| Crystal | Space group | Case | Theory | Remark | Result | measured |
|---|---|---|---|---|---|---|
| ScRu2Al | Fm-3m | spin-orbit: if heavy | DFT (r2SCAN) | - | ρ(300 K) for 8 nm × 8 nm wire (r2SCAN, SOC-corrected where applicable) 26.5 μΩ-cm | - |
| CdCrIO6 | P312 | - | r2SCAN+U | - | max. atomic moment 2.39 μ_B; Js 0.00 T; ferromagnetic stabilization energy relative to the lowest competing magnetic order -9 meV per magnetic atom | - |
| rock-salt yttrium mononitride | - | - | hybrid DFT (HSE06) | - | calculated smallest valence-to-conduction band separation at the same k-point 1.54 eV; calculated band gap with SOC 1.06 eV; density 5.87 g/cm3; ΔE vs. competing phases -306 meV atom⁻¹ | smallest direct gap 1.45 eV (powder, optical absorption edge), band gap 1.5 eV, density 5.87 g/cm³ (cubic) |
| Cu2MgSnTe4 | I-42m | - | DFT (r2SCAN) | - | cell volume per atom 29.9 Å3/atom | - |
| LaHfSbO6 | P312 | - | DFT (r2SCAN) | - | heat of formation -2.96 eV per atom | - |
| BaSnSb2 | I4/mcm | - | r2SCAN+rVV10 | - | heat of formation -0.67 eV per atom | - |
| TmTa2N4 | Cmcm | - | DFT (r2SCAN) | 4f moments left out | magnetization M 0.00 μB per atom | - |
| Sc5Sb4S | C2/m | - | DFT (r2SCAN) | - | bulk modulus B0 74 GPa | - |
| NaBeSb | P6_3/mmc | - | r2SCAN+rVV10 | - | G-modulus 28 GPa; E 68 GPa | - |
| CdGaON | Pca21 | - | DFT (r2SCAN) | - | bulk modulus B0 148 GPa | - |
| CaSn2O3 | Pnma | - | r2SCAN with independent particles and HSE06's gap, at 589 nm | - | double refraction at 589 nm (if that is longer than the direct-gap wavelength) 0.137; n at 589 nm (for ħω < direct Eg) 2.43 | - |
| NaSr3NbO6 | R-3c | - | r2SCAN+rVV10 | - | magnetization M 0.00 μB per atom | - |
| NaHg2O2I | P6222 | - | r2SCAN+rVV10 | - | magnetization M 0.00 μB per atom | - |
| ordered AgAlSe0.5S1.5 | C2 | - | r2SCAN+rVV10 | - | magnetization M 0.00 μB per atom | - |
| ZnAlPS | P3m1 | - | DFT (r2SCAN) | - | density 3.21 g/cm3; E_coh 3.70 eV per atom | - |
| tetragonal WSi2 | I4/mmm | - | revTPSS | - | magnetization M 0.00 μB per atom | - |
| two-layer pseudowollastonite (calcium metasilicate) | C2/c | - | an optimally tuned hybrid (PBE-based) | - | calculated smallest vertical gap minus fundamental gap at the optimally tuned hybrid level 0.04 eV; optimally tuned αSR 36.1 %; Wannier spread Ω of the orbital used for tuning 1.14 Å² | - |
| Ta2Fe3Ga | P6_3/mmc | - | DFT (r2SCAN) | - | magnetization M 0.00 μB per atom | - |
| Mg4Pt2GaGe | P-6m2 | - | r2SCAN, from the optical spectrum | - | ωp,intra 4.75 eV | - |
| Y3Zn4Si4(011) slab | Immm | - | DFT (r2SCAN) | - | WF 4.12 eV | - |
| LaIrGe2(001) slab | Cmcm | - | DFT (r2SCAN) | - | WF 3.94 eV | - |
| Ag5Au4Zn2(1-12) slab | P-1 | - | DFT (r2SCAN) | - | WF 4.68 eV | - |
| Ni2MnIn | Fm-3m | double counting: fixed, bands: r2scan, kelvin: 600, wavelength: 5000 | r2SCAN+DMFT at 600 K with a fixed double counting | - | energy gap of the paramagnetic phase in the DMFT optical-response calculation 0.0 eV; R(5000 nm) from DMFT 88 %; α_DMFT(λ = 5000 nm) 34.5 per μm; DMFT optical conductivity integrated up to 0.5 eV, normalized to the band-structure value 121 %; DMFT solar absorptance of a flat surface 38.1 %; DMFT luminous transmittance of a 10 nm thick metallic film 27 % | - |
| AgZn2BO4 | I-42m | - | DFT (r2SCAN) | - | density 6.27 g/cm3; ΔE vs. competing phases 45 meV atom⁻¹; E_coh 4.56 eV per atom | - |